compound  symmetry  method  result  expt.
TiNi$_6$Al  P4/mmm  r²SCAN  ε$_2$ at 0.5 eV excluding the intraband (Drude) term 21; ε$_2$ at 0.75 eV excluding the intraband (Drude) term 36; ε$_2$ at 1 eV excluding the intraband (Drude) term 50; ε$_2$ at 1.25 eV excluding the intraband (Drude) term 53; ε$_2$ at 1.5 eV excluding the intraband (Drude) term 48; ε$_2$ at 2 eV excluding the intraband (Drude) term 37  -
Sc2Ag2Al  Cmmm  r²SCAN  3d-projected local density of states at the Fermi level per eV per scandium atom 1.12; 4d-projected local density of states at the Fermi level per eV per silver atom 0.051; 3p-projected local density of states at the Fermi level per eV per aluminum atom 0.33  -
Y$_4$Ta$_2$In$_3$C$_3$  C2/c  r²SCAN  E$_{form}$ -0.59 eV per atom  -
gallium(III) phosphite  P6$_3$/m  r²SCAN  volume 11.7 Å3/atom  volume = 11.55 Å³/atom (diffraction)
PbZr$_3$O$_4$F$_6$  Fm$\bar{3}$m  r²SCAN+SOC  valence-band spin splitting Δ$_v$ 0.00 meV; α (VB spin splitting) 0.00 eV Å; conduction-band spin splitting 0.00 meV; spin-splitting parameter α of the conduction band 0.00 eV Å  -
CaRh2Bi2  P21/m  r²SCAN  CIELAB lightness 76; CIE a* 2; CIELAB yellow-blue coordinate b* 13; CIELAB chroma C* 13  -
ZrIr$_2$  I4$_1$/amd  r²SCAN  average atomic basin volume of zirconium from Bader analysis 11.8 Å^3; average atomic basin volume of iridium from Bader analysis 18.4 Å^3  -
Mg$_3$MnI$_8$  R$\bar{3}$m  r²SCAN+U+rVV10  E$_{form}$ -1.13 eV per atom  -
KScSe4  P4/nbm  r²SCAN+rVV10  electron effective mass for density of states calculations 2.9 m_e; effective density of states for electrons at T = 300 K 1.3e+20 cm^-3; E$_{CB2}$ − E$_{CB1}$ 0.24 eV; effective mass of a hole (m*$_h$) 0.44 m_e; hole density-of-states effective mass 1.1 m_e; N$_V$ (300 K) 2.7e+19 cm^-3  -
MgPdPtZn  I$\bar{4}$m2  r²SCAN  4d-projected local density of states at the Fermi level per eV per palladium atom 0.096; 5d-projected local density of states at the Fermi level per eV per platinum atom 0.10; 3d-projected local density of states at the Fermi level per eV per zinc atom 0.006  -
Mg$_2$VF$_6$  P4$_2$/mnm  r²SCAN+SOC  magnetocrystalline anisotropy constant -0.049 MJ/m³; magnetic anisotropy energy (MAE) -0.032 meV per magnetic atom; total spin magnetisation (μ₀M_spin) 0.34 T  -
CaMn$_2$Bi$_2$  P2$_1$/m  r²SCAN  spacing between the uppermost valence band and the next one of like spin 0.03 eV  -
ZnGa$_6$Sn$_2$  C2/m  r²SCAN  unscreened intraband plasma energy 6.82 eV; smallest principal value of unscreened ħω_p 6.09 eV; lowest-energy plasmon 13.44 eV; negative of the ratio of the real to the imaginary part of the permittivity at 633 nm 0.98; total solar absorptance of an opaque surface 20 %; fraction of daylight transmitted by a 10-nm-thick film 13 %  -
KTlSnF6  P-31c  HSE06  calculated band gap E$_g$ 5.60 eV  -
C$_{24}$H$_{32}$Cl$_4$N$_8$O$_2$Pt  P$\bar{1}$  r²SCAN+SOC  valence-band spin splitting Δ$_v$ 0.00 meV; α (VB spin splitting) 0.00 eV Å; conduction-band spin splitting 0.00 meV; spin-splitting parameter α of the conduction band 0.00 eV Å  -
Fe$_2$Ni$_8$As  C2/m  r²SCAN  occupation n_4p per As atom 3.9; DOS-weighted average of E − E$_F$ over occupied As 4p states -5.57 eV  -